First-principles data

HfO8TiV2 (space group Cmm2), uniaxial strain ε = +2.4% along [100] | DFT-PBE | mean atomic volume 11 A^3/atom
1T-hafnium disulfide (space group P-3m1), (0001) plane strained biaxially by -0.5% | PBE+D3(BJ) | mean atomic volume 21 A^3/atom
carbon dioxide (CO2) (space group C2/c) | DFT-PBEsol | mean atomic volume 8 A^3/atom; vs experiment: CO2 (Pa-3): volume 14.82 Å³/atom (150 K, diffraction)
La8Te (space group P-62m), (11-20) plane strained biaxially by +1.5% | PET-OMat-S (machine-learned potential) | mean atomic volume 37 A^3/atom
1T-platinum disulfide, (0001) plane strained biaxially by -3.6% | DFT (LDA) (remark: doubtful: it relaxed to a cell whose proportions differ from the given one's by over 8%) | mean atomic volume 17 A^3/atom; vs experiment: unstrained PtS2 (P-3m1): volume 18.26 Å³/atom (diffraction)
A15 SnV3 | DFT (r2SCAN) | mean atomic volume 15 A^3/atom; vs experiment: volume 15.44 Å³/atom (diffraction)
AgNi (space group P4/mmm) | DFT (r2SCAN) | mean atomic volume 14 A^3/atom
ordered Hf0.25Ti0.75O2 (space group Immm), (001) plane strained biaxially by +1.2% | GFN1-xTB (tight binding) | mean atomic volume 10 A^3/atom
MoP (space group P-6m2) | WC | mean atomic volume 14 A^3/atom; vs experiment: volume 14.35 Å³/atom (diffraction)
Cl3PSnZn2 (space group P4/mmm) | PET-MAD-S 1.6 (machine-learned potential) | mean atomic volume 22 A^3/atom
ZnGe2SnO5 (space group P3m1) | rev-vdW-DF2 | mean atomic volume 15 A^3/atom
AlB3N4 (space group P-43m) | GFN1-xTB (tight binding) | mean atomic volume 7 A^3/atom